{"formula": "HfTiSn2O8", "sg": "P3m1", "xc": "GGA-PBE", "remark": "doubtful", "electron effective mass [m₀]": 2.70}
{"formula": "SnGe2N4", "sg": "Imma", "case": "biaxially strained by +1% in the (001) plane", "xc": "r2SCAN+rVV10", "electron effective mass [m₀]": 0.17}
{"formula": "PtHfS4", "sg": "P2/m", "case": "biaxially strained by -3.6% in the (100) plane", "xc": "r2SCAN+rVV10", "remark": "doubtful", "electron effective mass [m₀]": 0.43}
{"formula": "TaLi7O6", "sg": "R3", "case": "biaxially strained by +1.5% in the (0001) plane", "xc": "GGA-PBE", "remark": "doubtful", "electron effective mass [m₀]": 2.59}
{"formula": "HgMg3STe3", "sg": "Pmm2", "case": "[100] axis strained uniaxially by -0.5%", "xc": "vdW-DF2", "electron effective mass [m₀]": 0.16}
{"formula": "cubic Mg2Ge", "case": "at 0.5 GPa", "xc": "LDA", "remark": "doubtful: the gap is so narrow that the bands may be inverted", "electron effective mass [m₀]": 0.22, "measured": "Mg2Ge (Fm-3m) at ambient pressure: electron mass = 0.18 m_e (quoted in a review)"}
{"formula": "MgCdSSe", "sg": "P3m1", "xc": "GGA-PBEsol", "electron effective mass [m₀]": 0.16}
{"formula": "cubic perovskite TlCsCl3", "sg": "Fm-3m", "case": "ε = +3% along [111], all other strain components zero", "xc": "PBEsol+D3", "electron effective mass [m₀]": 0.20}
{"formula": "ordered Hf0.5Zr0.5O2", "sg": "P21/m", "case": "biaxially strained by +0.8% in the (001) plane", "xc": "GGA-PBEsol", "electron effective mass [m₀]": 0.84}
{"formula": "Ga6In2Se5S3", "sg": "P3m1", "xc": "PBE+D3(BJ)", "electron effective mass [m₀]": 0.13}
{"formula": "Zn5MgO6", "sg": "Cm", "case": "[100] axis strained uniaxially by +1.2%", "xc": "GGA-PBE", "electron effective mass [m₀]": 0.19}
{"formula": "Sc2GeSb2Se7", "sg": "P-3m1", "case": "biaxially strained by +0.75% in the (0001) plane", "xc": "LDA", "electron effective mass [m₀]": 0.25}